{"formula": "HgSc5Cr5F30", "sg": "Amm2", "xc": "r2SCAN+U", "computed E_gap [eV]": 0.86}
{"formula": "CaMgCu2As2", "sg": "P21/m", "xc": "DFT-r2SCAN", "computed E_gap [eV]": 0.00}
{"formula": "CuGe₂Sb₂", "sg": "P3", "xc": "r2SCAN+rVV10", "computed E_gap [eV]": 0.00}
{"formula": "Cd₁₃Br₂₄", "sg": "P3̄", "xc": "DFT-HSE06", "computed E_gap [eV]": 0.90}
{"formula": "HfVZn₂", "sg": "R3m", "xc": "DFT-r2SCAN", "computed E_gap [eV]": 0.00}
{"formula": "KLiO2", "sg": "P63/mmc", "xc": "DFT-HSE06", "computed E_gap [eV]": 3.47}
{"formula": "spinel MgSc2Se4", "sg": "Fd-3m", "observed": "optical gap = 2.3 eV (a weak edge, below a stronger one near 2.8 eV, at 295 K, from a Tauc plot of absorption, on a powder)", "xc": "DFT-HSE06", "computed E_gap [eV]": 2.02}
{"formula": "YAuTeS", "sg": "P3m1", "xc": "DFT-HSE06", "computed E_gap [eV]": 1.70}